Calculations on NbCo4Ga3 (I4/mmm) with WC yield a magnetic moment of 0.28 Bohr magnetons per atom.
Calculations on MoS2Se2Sn (Pm) with r2SCAN+rVV10 yield a formation energy from the elements of -0.49 eV atom⁻¹.
Calculations on FeNa2S4Sn (Fmm2) with GGA-PBEsol yield an atomic volume of 24.4 Å3/atom.
Calculations on L12 Pt3V with HSE yield a bulk elastic modulus of 240 GPa.
Calculations on ScSe3Si (Cmc2_1) (same cell size and shape as ScGeSe3) with r2SCAN+rVV10 yield a mean NN distance of 2.504 angstrom and a mean Si-site bond distance (CN = 3) of 2.427 angstrom.
With GGA-PBEsol, we obtain for Co2Cu3Ni2 (Imm2) (-1.5% [001] uniaxial strain, lateral dimensions fixed) a N(E) within ~0.2 eV of E_F of 1.056 states/eV per atom, a spin polarisation near the Fermi level of -67.11 %, a max. atomic spin moment m_s of 1.653 μ_B, a strain energy of 2.736 meV atom⁻¹ and a uniaxial tensile stress (negative in compression) of -5.629 GPa.
With PET-MAD-S 1.6 (machine-learned potential), we obtain for Pb2CdSnTe4 (Cmmm) a bulk elastic modulus of 40 GPa.
In the lab, unstrained CuSnU (CaIn2 type, P63/mmc) shows a band gap of 0 eV (a metal, no gap). Calculations on CuSnU (P6_3/mmc) ((0001) in-plane biaxial strain of +2%) with HSE yield a calculated band gap E_g of 0.00 eV.
Calculations on WZ indium arsenide ([0001]–[1-100] shear strain: +2.25%) with r²SCAN yield a mean NN distance of 2.639 angstrom, a shortest As nearest-neighbour distance of 2.638 angstrom and a first-shell As bond distance (max.) of 2.653 angstrom.
Calculations on AgCuBi (I4/mmm) with GGA-PBEsol yield a lowest optical-branch frequency at the BZ center (negative for an imaginary mode) of 53.61 cm-1.
With r²SCAN, we obtain for InAl4As4Sb (I-4m2) (on the lattice of GaAl4As4Sb) a θ_D^el of 338.9 K.
With MACE-MPA-0 (machine-learned potential), we obtain for VTa3C3Si (R3m) a lowest optical-branch frequency at the BZ center (negative for an imaginary mode) of 31.36 cm-1.
Calculations on Cd4PbTe5 (Imm2) with LDA yield a calculated band gap E_g of 1.09 eV.
Calculations on AgAsSr (P-6m2) with r²SCAN yield a calculated band gap E_g of 0.00 eV.
Calculations on SSe3Sn5Te (I4mm) with r²SCAN yield a calculated band gap E_g of 0.20 eV.
Calculations on GaAl3SbAs3 (P3m1) (+1.2% biaxial strain in the (0001) plane) with r²SCAN yield an atomic volume of 24.9 Å3/atom.
With MACE-MPA-0 (machine-learned potential), we obtain for GeLaZr2 (Cmcm) a Hill shear modulus of 25.65 GPa, a modulus of elasticity (Hill average) of 67.31 GPa, a Poisson's ratio (Voigt–Reuss–Hill average) of 0.312, a longitudinal sound velocity v_l (polycrystalline) of 3.787 km/s, a polycrystalline transverse sound velocity of 1.979 km/s and a θ_D^el of 225.5 K.
With MACE-MPA-0 (machine-learned potential), we obtain for Ba3GeO5 (P-43m) a Hill shear modulus of 24.61 GPa, a modulus of elasticity (Hill average) of 65.86 GPa, a c11 of 91.46 GPa, a c12 of 55.81 GPa, a c44 of 30.55 GPa and a Poisson's ratio (Voigt–Reuss–Hill average) of 0.338.
With HSE, we obtain for AsIrTe (Pmn2_1) (remark: doubtful: it includes the strain energy of another functional's geometry) a formation energy from the elements of -0.63 eV atom⁻¹.
With r²SCAN, we obtain for Cu7Ni3 (C2/m) ((010) in-plane biaxial strain of +3%) a first-shell Ni bond distance (max.) of 2.597 angstrom and an ε_zz (z normal to the (010) plane) of -4.437 %.
As measured, unstrained Hf3N4 (I-43d) has a volume of 10.75 Å³/atom (diffraction). Calculations on cubic Hf3N4 (I-43d) (-1.2% uniaxial strain along [111]) with r²SCAN yield an atomic volume of 10.7 Å3/atom.
With HSE06+D3(BJ), we obtain for S7TeVW3 (P3m1) a N(E) within ~0.4 eV of E_F of 0.059 states/eV per atom, a spin polarisation near the Fermi level of -10.84 % and a max. atomic spin moment m_s of 1.053 μ_B.
When unstrained Co0.25Pt0.75 (Pm-3m) is measured, the saturation moment per atom is 0.7 μB. With LDA (VWN), we obtain for CoPt3 (Pm-3m) (+1% uniaxial strain along [001]) a magnetic moment of 0.68 Bohr magnetons per atom.
Calculations on C31H19N3 (Cc) (at 3 GPa) with HSE06+D3(BJ) yield an effective mass of electrons of 3.88 mₑ.